Crystal  Space group  Functional  Volume [Å³/atom]  observed
tetragonal BaTiO3  -  DFT (LDA)  12.3  volume = 12.86 Å³/atom (diffraction)
monoclinic PbCdSe2  Cm, monoclinic  rev-vdW-DF2  27.5  -